Simulation summary

SevenNet-0 (machine-learned potential) gives BaCaTi2O6 (Imm2) (-3% uniaxial strain along [100]) an atomic volume of 12.6 Å^3/atom.
PET-OMAD-S (machine-learned potential) predicts that hexagonal TaVN2 (P-6, hexagonal) has an atomic volume of 10.3 Å^3/atom.
PBE+D3(BJ) gives hexagonal MoReS4 (P-6m2, hexagonal) (P = 4 GPa) an atomic volume of 16.0 Å^3/atom.
DFT (PBEsol) predicts that orthorhombic CoPt3Ni2Cu6 (Pmm2, orthorhombic) (-2.4% (100) biaxial strain) has an atomic volume of 11.9 Å^3/atom.
r2SCAN+rVV10 gives SnO (Pmn21) (-3% biaxial strain in the (010) plane) an atomic volume of 18.1 Å^3/atom. Experiment gives unstrained SnO (P4/nmm) a volume of 17.48 Å³/atom (diffraction).
DFT (PBE) gives monoclinic TaTiPd2Si4 (Pm, monoclinic) (P = 10 GPa) an atomic volume of 14.3 Å^3/atom.
DFT (PBE) predicts that cubic cesium calcium chloride has an atomic volume of 32.6 Å^3/atom.
GFN1-xTB (tight binding) gives hexagonal AlB7P8 (P-6m2, hexagonal) (P = 4.5 GPa) an atomic volume of 14.9 Å^3/atom.
GFN1-xTB (tight binding) gives orthorhombic Ga4N3P (Amm2, orthorhombic) an atomic volume of 15.4 Å^3/atom.
DFT (PBE) gives rhombohedral Mn6ZnSi4 (R-3m, rhombohedral) an atomic volume of 12.4 Å^3/atom.
DFT (PBE) predicts that hexagonal-diamond Ge (P63/mmc) (+3% uniaxial strain along [11-20]) has an atomic volume of 24.3 Å^3/atom. Experimentally, unstrained Ge (Fd-3m) has a volume of 22.64 Å³/atom (298 K, diffraction).
DFT (PBEsol) gives CuPt-type GaSb0.5As0.5 an atomic volume of 25.6 Å^3/atom.